1. Fe$_2$LuO$_4$ (R$\bar{3}$m): revPBE unit-cell edge length a 3.454 Å, c-axis lattice parameter 25.539 Å [observed: a = 3.433 Å ((1,1)-type)]
2. dirhodium trisulfide (Rh$_2$S$_3$) (Pbcn): r²SCAN+rVV10 unit-cell edge length a 8.485 Å, unit cell dimension b 5.988 Å, c-axis lattice parameter 6.143 Å [observed: a = 8.462, b = 5.985, c = 6.138 Å (diffraction, on the paper's own axes)]
3. alpha-dicobalt silicide: PBE+D3 unit-cell edge length a 4.813 Å, unit cell dimension b 3.674 Å, c-axis lattice parameter 6.977 Å [observed: a = 4.918, b = 3.738, c = 7.109 Å (diffraction, on the paper's own axes)]
4. aluminium nitride (AlN) (F$\bar{4}$3m): PBE0 unit-cell edge length a 4.365 Å [observed: a = 4.38 Å (zincblende, 298 K)]
5. calciotantite (Ta$_4$CaO$_{11}$): DFT (r2SCAN) unit-cell edge length a 6.220 Å, c-axis lattice parameter 12.291 Å [observed: a = 6.217, c = 12.271 Å (X-ray diffraction)]
6. Sn$_2$ZnNa$_2$S$_6$ (Fdd2): hybrid DFT (HSE06) unit-cell edge length a 13.025 Å, unit cell dimension b 23.853 Å, c-axis lattice parameter 7.407 Å [observed: a = 12.951, b = 23.58, c = 7.285 Å (293 K, diffraction, on the paper's own axes)]
7. chromous orthosilicate (Cr$_2$SiO$_4$) (Fddd): revTPSS unit-cell edge length a 5.701 Å, unit cell dimension b 9.528 Å, c-axis lattice parameter 11.121 Å [observed: a = 5.701, b = 9.585, c = 11.165 Å (diffraction, on the paper's own axes)]
8. cubic gallium mononitride: PBE0 unit-cell edge length a 4.497 Å [observed: a = 4.503 Å (zincblende, 300 K)]
9. chalcopyrite ZnGeAs2 (I-42d): B3LYP unit-cell edge length a 5.783 Å, c-axis lattice parameter 11.405 Å [observed: a = 5.67, c = 11.14 Å (chalcopyrite)]
10. perovskite sodium trifluoromanganate: MS2 unit-cell edge length a 5.745 Å, unit cell dimension b 7.966 Å, c-axis lattice parameter 5.509 Å [observed: a = 5.747, b = 8.004, c = 5.548 Å (diffraction, on the paper's own axes)]
11. delafossite silver indium oxide (R$\bar{3}$m): PBE+D3 unit-cell edge length a 3.300 Å, c-axis lattice parameter 19.021 Å [observed: a = 3.276, c = 18.875 Å (3-layer polytype, powder X-ray diffraction)]
12. NaCl-type lanthanum monosulphide: DFT (r2SCAN) unit-cell edge length a 5.888 Å [observed: a = 5.854 Å (cubic)]